compound & symmetry & system & experiment & method & result \\
\hline
AgCuIn2Te4 & I-42m & biaxially strained by -2% in the (001) plane & - & N12 & cell volume per atom 31.1 Å^3/atom \\
SrCuSeF & P4/nmm & on the lattice of SrCuSF & SrCuSeF (P4/nmm): optical gap = 2.8 eV (at an unstated temperature, by optical transmission, on a film) & PBE0 & theoretical bandgap 3.62 eV \\